Calculated properties

IrPaCsO6 [Imma, no. 74] by DFT-HSE06 → calculated band-gap energy 1.48 eV
Zn2AgCaF8 [I-4m2, no. 119] by DFT-r2SCAN → ⟨μ_spin(Ag)⟩ including induced moments 1 μ_B
Mo6ZrRb8O24 [C2/m, no. 12] by DFT-r2SCAN → ΔE_f -2.38 eV per atom
Pb6O10BN [Pmmn, no. 59] by DFT-r2SCAN → r²SCAN energy gap without spin-orbit interaction 2.40 eV
Ga2Ta5Ge [I4/mcm, no. 140] by DFT-r2SCAN → occupation n_5d per Ta atom 4.0, centre of gravity of the occupied Ta 5d states with respect to the Fermi energy -2.31 eV, occupation n_4s per Ga atom 1.1, centre of gravity of the occupied Ga 4s states with respect to the Fermi energy -7.41 eV, occupation n_4p per Ga atom 2.5, centre of gravity of the occupied Ga 4p states with respect to the Fermi energy -3.14 eV
RuNi2CaO6 [R3, no. 146] by r2SCAN+U → density of states effective mass for electrons 10 m_0, N_c at 300 K 8e+20 cm⁻³, energy separation to the next conduction band of the same spin 0.75 eV, m_h* 9.6 m_0, valence-band density-of-states effective mass 14 m_0, effective density of states in the valence band at 300 K 1.4e+21 cm⁻³
MoUO4 [Cmmm, no. 65] by r2SCAN+U → occupation n_2p per O atom 4.7, band center ε_2p − E_VBM of occupied O states -4.06 eV
Ca2Cu3ZnAs4 [P-4m2] by DFT-r2SCAN → L* 71, CIE 1976 a* coordinate -3, b* value -3, C* 4
RuCoMg2As2 [Ibam, no. 72] by DFT-r2SCAN → average QTAIM atomic volume of Mg 6.2 Å^3, average QTAIM atomic volume of Co 13.3 Å^3, average QTAIM atomic volume of Ru 18.9 Å^3, average QTAIM atomic volume of As 26.2 Å^3
MoKRbSe4 [P21/m, no. 11] by r2SCAN+rVV10 shifted to the HSE06 gap → refractive index at 37° from [001] at a wavelength of 589 nm 3.29, index of refraction at 589 nm along a principal axis tilted 17° from a 3.51, refractive index for 589 nm light polarised parallel to the b-axis 3.86
InAgTi4 [Cmmm, no. 65] by DFT-r2SCAN → average QTAIM atomic volume of Ti 14.6 Å^3, average QTAIM atomic volume of Ag 22.8 Å^3, average QTAIM atomic volume of In 23.2 Å^3
SnY2F8 [C2/m, no. 12] by DFT-r2SCAN → density of states effective mass for electrons 1.4 m_0, N_c at 300 K 4.2e+19 cm⁻³, energy difference between the first and second conduction bands 1.34 eV, m_h* 2.7 m_0, valence-band density-of-states effective mass 5.2 m_0, effective density of states in the valence band at 300 K 2.9e+20 cm⁻³
Pt12FeMn3 [P4/mmm, no. 123] by DFT-r2SCAN → partial DOS of Mn 3d states at E_F per eV and Mn atom 0.19, partial DOS of Fe 3d states at E_F per eV and Fe atom 0.38, partial DOS of Pt 5d states at E_F per eV and Pt atom 0.76
PtLaSi2 [Cmcm, no. 63] by DFT-r2SCAN → B_0 125 GPa
PbCuVO5H [Pnma, no. 62] by r2SCAN+U → ΔE_f -1.68 eV per atom
U2CuLiO2Se2 [P-4m2, no. 115] by r2SCAN shifted to the HSE06 gap → n(E ⊥ c) at 589 nm 2.67, index of refraction for c-polarized light (589 nm) 2.72
baylissite (K2Mg(CO3)2·4H2O) by r2SCAN+rVV10 → effective mass of electrons in the [10−1] direction 0.54 m_0, effective mass of electrons along the crystallographic b axis 0.62 m_0, electron effective mass at 23° from the normal to the bc plane 0.63 m_0
Sc2ZnSb [Amm2] by DFT-r2SCAN → ΔE_f -0.69 eV per atom
C8H4B2S6 [P21/c, no. 14] by r2SCAN + SOC → VB spin splitting 0.00 meV, spin-splitting parameter α of the valence band 0.00 eV Å, spin splitting of the conduction band 0.00 meV, spin-splitting strength α in the conduction band 0.00 eV Å
In7PtGeO8 [F-43m, no. 216] by DFT-r2SCAN → ε_2^inter(3 eV) 9.3, ε_2^inter(5 eV) 4.2
YPbKCl6 [P-31c, no. 163] by r2SCAN+rVV10 → ΔE_f -2.19 eV per atom
C24H32Lu2O22 [P-1, no. 2] by DFT-HSE06 → calculated band-gap energy 4.17 eV
BiGaTeO6 [P-31c] by r2SCAN + SOC → r2SCAN band gap with spin-orbit coupling 2.38 eV [experiment: BiGaTeO6 (P312): band gap = 3.49 eV (298 K, UV-vis diffuse reflectance)]
Hf2ScP2 [P4/mbm, no. 127] by DFT-r2SCAN → density of states at the Fermi energy 0.39 per eV per atom
Cs2LaCeS4 [P-3m1] by r2SCAN+rVV10 → occupation n_5p per Cs atom 6.0, band center ε_5p − E_VBM of occupied Cs states -9.58 eV, occupation n_5d per La atom 1.7, occupation n_4f per La atom 0.2, band center ε_4f − E_VBM of occupied La states -2.47 eV, occupation n_5d per Ce atom 1.7
SnS [Cmc21] by r2SCAN+rVV10 → zz component of the Sn electric-field-gradient tensor in its principal axis system -14.9 ×10²¹ V/m², EFG asymmetry parameter η at the Sn site 0.06, zz component of the S electric-field-gradient tensor in its principal axis system -4.20 ×10²¹ V/m², EFG asymmetry parameter η at the S site 0.14, S NQCC (absolute value) 7.05 MHz, highest-frequency S NQR line 3.54 MHz
Al3Ir2Rh [P4/mmm, no. 123] by DFT-r2SCAN → ratio of absorption cross-section to particle volume for a small sphere suspended in water at wavelengths of 400 to 700 nm 16 μm²/μm³, ratio of absorption cross-section to particle volume for a small sphere suspended in water at wavelengths of 700 to 1350 nm 6.6 μm²/μm³
Hf5La [P-62m, no. 189] by DFT-r2SCAN → density of states at the Fermi energy including spin-orbit interaction 0.87 per eV per atom, cohesive energy including spin-orbit coupling 5.50 eV per atom
GaCa2Si3 [Imm2, no. 44] by DFT-r2SCAN → reflectivity at 450 nm 40 %, reflectivity at 550 nm 39 %, reflectivity at 633 nm 46 %, reflectivity at 650 nm 48 %
Ti2CdMgO6 [R3, no. 146] by DFT-HSE06 → calculated band-gap energy 4.84 eV
Co2NbMg [P4/mmm, no. 123] by DFT-r2SCAN → ε_2^inter(0.5 eV) 22, ε_2^inter(0.75 eV) 27, ε_2^inter(1 eV) 27, ε_2^inter(1.25 eV) 18, ε_2^inter(1.5 eV) 19, ε_2^inter(2 eV) 27
Au3Ba6P [P21/c, no. 14] by DFT-HSE06 → calculated band-gap energy 0.00 eV